First-principles data

crystal  symmetry  case  theory  remark  result  experimental value
ordered Zn₀.₅Cd₀.₅SnO₃  R3, no. 146  -  MACE-MPA-0 (machine-learned potential)  without LO-TO splitting  highest Γ-point phonon frequency 585 cm^-1  -
NiPt₂IrSi₂  R3̄m, no. 166  -  WC  -  average DOS within approximately ±0.2 eV of the Fermi level 0.600 states/eV per atom  -
orthorhombic TiBaO₃  -  -1.5% (010) biaxial strain  DFT (PBEsol)  -  harmonic average of the effective mass of holes over crystal directions 1.199 m0; E_strain 6.684 meV/atom; direction-averaged in-plane stress σ_ip (positive for tension) -5.500 GPa  -
MgZnO2  P3m1  +2.4% biaxial strain in the (0001) plane  rigid-ion Morse (force field)  -  E_strain 4.697 meV/atom; direction-averaged in-plane stress σ_ip (positive for tension) 1.846 GPa  -
Sn  Ia-3  -2% uniaxial strain along [001]  rev-vdW-DF2  -  average DOS within approximately ±0.2 eV of the Fermi level 0.310 states/eV per atom; E_strain 1.824 meV/atom; σ (uniaxial, tension positive) -0.849 GPa  -
WC-type NbN  P-6m2  -1% uniaxial strain along [0001]  MACE-MPA-0 (machine-learned potential)  without LO-TO splitting  highest Γ-point phonon frequency 552 cm^-1  -
ZnTe  P6₃mc, no. 186  -  revPBE+D3  -  calculated band gap E_g 1.45 eV  ZnTe (F-43m): band gap = 2.39 eV (2 K)
Cs2NiF4  I4/mmm  -  PBE+U  -  E_form -2.71 eV atom⁻¹  -
SnMgSi₂O₇  C2, no. 5  -  DFT (PBE)  doubtful  harmonic average of the effective mass of holes over crystal directions 2.381 m0  -
L12-ordered PtFe₃  -  -  WC  -  net magnetization 1.95 μB/atom  Fe0.75Pt0.25 (alloy, Fm-3m): saturation moment per atom = 2.27 μB (experiment)
C14 ScFe2  P63/mmc  spins ferromagnetic  DFT-LDA  -  calculated band gap E_g 0.00 eV  -
Al₂S₃  R3̄c, no. 167  -  MACE-MPA-0 (machine-learned potential)  -  volume per atom 17.6 Å³/atom  -
GaAl4PAs4  R3m  -  HSEsol  -  calculated minimum vertical band gap 2.023 eV  -
Mg3Zn5SSe7  Pm  -  TPSS  -  effective mass of electrons 0.15 m0  -
NbPt3  Pm-3m  -  DFT (PBEsol)  -  E_form -0.54 eV atom⁻¹  -
NiPtFe₂  Cmmm, no. 65  -  MACE-MPA-0 (machine-learned potential)  without LO-TO splitting  highest Γ-point phonon frequency 256 cm^-1  -
RbO  F4̄3m, no. 216  -  DFT (r2SCAN)  doubtful  E_form -0.28 eV atom⁻¹  Rb2O2 (Immm): formation enthalpy = -472 kJ/mol (298 K)
NbTaTiN₃  C2, no. 5  -  rSCAN  -  average DOS within approximately ±0.4 eV of the Fermi level 0.400 states/eV per atom  -
Cu₂LaGdGe₄  Immm, no. 71  -  PBE+U  -  largest on-site spin moment 6.910 μB  -
bcc Pd  -  -  DFT (PBEsol)  -  volume per atom 14.7 Å³/atom  Pd (Fm-3m): volume = 14.75 Å³/atom (diffraction)
Na2TaNbO6  P4/m  -  DFT (PBE)  doubtful  harmonic average of the effective mass of holes over crystal directions 1.661 m0  -
W₃S₅Se  -  2D slab, ε = +2.25% along the shortest lattice translation, zero transverse strain  HSE06@PBE  doubtful  IP 5.62 eV  -
CrRe₂  P3̄m1, no. 164  -2.4% (101̄0) biaxial strain  DFT (PBE)  -  c 6.404 Å; crystallographic density D_x 17.11 g/cc; mean distance to the closest neighbouring atom 2.594 Å; shortest center-to-vertex distance in the Cr coordination polyhedron 2.594 Å; distance from chromium to the furthest atom in its first coordination sphere 2.759 Å; relative change in the (101̄0) interplanar spacing 2.291 %  -
TiSiP₂I₂  Pm, no. 6  P = 2 GPa  rev-vdW-DF2  -  volume per atom 23.5 Å³/atom  -